DFT results

AgGaGeS4 (silver gallium germanium sulfide) (I-4, #82) by HSE06 hybrid DFT (remark: without LO-TO splitting) => maximum zone-center phonon frequency (no LO-TO splitting) 401 cm-1
La2Ni8PtSi (Immm, #71) by DFT (PBEsol) => K_0 162 GPa
lithium niobite (LiNbO2) by r2SCAN meta-GGA => Tr(κ_L)/3 at 300 K 20.85 W/m·K, basal-plane (⊥ c) lattice thermal conductivity at T = 300 K 28.55 W/m·K, c-axis lattice thermal conductivity at 300 K 5.443 W/m·K, mean κ_lat of the monoisotopic crystal at T = 300 K 21.19 W/m·K
TiMoSe2Te2 (P-6m2, #187) by rVV10 => K_0 38 GPa
AuB (I4/mmm, #139) by HSE06 hybrid DFT => softest optical mode frequency at q = 0 (negative if unstable) 84.33 cm-1
Mo3WSSe7 (Pm, #6) by HISS => theoretical band gap E_g 1.4 eV
NaLaVO4 (P4/nmm) by DFT (PBEsol) (remark: not the ground state; without LO-TO splitting) => maximum zone-center phonon frequency (no LO-TO splitting) 884 cm-1
LuZr4 (I4/m, #87) by r2SCAN meta-GGA => ΔH_f 0.1 eV per atom
MnNi4 (I4/m, #87) by r2SCAN meta-GGA => K_0 188 GPa
SnTe (tin monotelluride) (Pnma, #62) by HSE06 hybrid DFT => theoretical E_g (direct) 0.988 eV; vs measured: SnTe (Fm-3m): band gap 0.18 eV
Ba2SrAs2 (P-3m1, #164) by HSE12 => average volume per atom 36 Å3/atom
KCoO2 (P4/nmm, #129), -2% biaxial strain parallel to (001) by r2SCAN meta-GGA (remark: not the ground state) => maximum site-projected spin moment 2.811 μB, E_strained − E_unstrained 7.031 meV/atom, average in-plane stress (tensile positive) -3.978 GPa
SrRhAs (P6_3/mmc, #194) by GAM => C33 69.51 GPa, C44 22.03 GPa, ν (Hill average) 0.328, polycrystalline P-wave velocity 3.910 km/s, aggregate shear-wave velocity V_S 1.977 km/s, θ_D from elastic constants 228.0 K
TaW4Ru (P-3m1, #164) by DFT (PBEsol) => C33 493.0 GPa, C44 132.4 GPa, direction-averaged Drude plasma frequency 4.767 eV, ħω_p,ab 4.432 eV, intraband plasma frequency ω_p (E ∥ c) 5.376 eV, (ρλ)_avg over directions 9.640 10⁻¹⁶ Ω m²
WRh (P4/mmm, #123) by PET-OMat-S (machine-learned potential) => softest optical mode frequency at q = 0 (negative if unstable) 134.5 cm-1
BeCd2ZnTe4 (R3m, #160), +3% biaxial strain parallel to (0001) by MS0 => E_strained − E_unstrained 13.83 meV/atom, average in-plane stress (tensile positive) 2.367 GPa
RbCsZnO2 (I4mm, #107) by r2SCAN meta-GGA => ΔH_f -1.4 eV per atom
CdZnSnSe4 (I-4, #82), +2% biaxial strain parallel to (001) by DFT (PBEsol) => E_strained − E_unstrained 2.757 meV/atom, average in-plane stress (tensile positive) 0.811 GPa
Ag2O3 (silver sesquioxide) (Fdd2, #43) by WC => average volume per atom 12 Å3/atom; vs measured: volume 12.36 Å³/atom (diffraction)
Sr6SeSTe4 (C2/m, #12) by DFT (PBEsol) => theoretical band gap E_g 1.5 eV
NbWAu2 (Pmmm, #47) by PBEsol+DMFT => largest lasting magnetic moment of any d shell in the paramagnetic regime 0.147 μB, highest instantaneous on-site magnetic moment of the d electrons 1.739 μB, mass enhancement factor 1.048
ScTiSnN (P-6m2, #187) by BEEF-vdW => ΔH_f -1.1 eV per atom
SiS2 (silicon(IV) sulfide) (Pna2_1, #33), -0.75% biaxial strain parallel to (001) by DFT (PBEsol) => E_strained − E_unstrained 0.520 meV/atom, average in-plane stress (tensile positive) -0.528 GPa
LaAu4 (I4/mmm) by HSEsol => average volume per atom 21 Å3/atom
PbRu2O6 (P-31m, #162), keeping the PbMn2O6 lattice by r2SCAN meta-GGA => average nearest-neighbor distance 1.955 angstrom, average Ru-site bond length (6 nearest neighbors) 1.934 angstrom
LiTl (Pm-3m, #221) by DFT-LDA => theoretical band gap E_g 0.0 eV
Cd3SnS4 (P4/mmm, #123), keeping the Pb3SnS4 lattice by r2SCAN meta-GGA => average nearest-neighbor distance 2.804 angstrom, average Cd-site bond length (6 nearest neighbors) 2.946 angstrom
MgSiO3 (magnesium metasilicate) (R32, #155), external pressure of 6 GPa by r2SCAN meta-GGA (remark: without LO-TO splitting) => maximum zone-center phonon frequency (no LO-TO splitting) 861 cm-1; vs measured: MgSiO3 (R-3) at ambient pressure: highest zone-centre phonon 802 cm⁻¹ (powder, 293 K, Raman spectroscopy)
Ta3AlC2 (P6_3/mmc, #194) by HSE06 hybrid DFT => softest optical mode frequency at q = 0 (negative if unstable) 50.74 cm-1
HfTiAl6 (P-6m2, #187) by r2SCAN+D3(BJ) => near-Fermi-level density of states (DOS, window half-width ≈ 0.2 eV) 0.526 states/eV per atom
InAl4As3Bi2 (Imm2) by DFT (PBEsol) => K_0 55 GPa
Ag (Fm-3m), +3% biaxial strain in the (111) plane by r2SCAN meta-GGA => basal-plane ρ_e-ph at 300 K 2.124 μΩ·cm, ρ_c (phonon-limited, 300 K) 1.935 μΩ·cm, electron-phonon coupling strength λ 0.162, electronic MFP λ_e (T = 300 K) 43.62 nm; vs measured: unstrained Ag (Fm-3m): resistivity 1.6 μΩ cm (bulk), electron–phonon coupling constant 0.13 (recommended thermodynamic lambda); unstrained Ag (cubic, Fm-3m): resistivity 1.59 μΩ cm (293 K)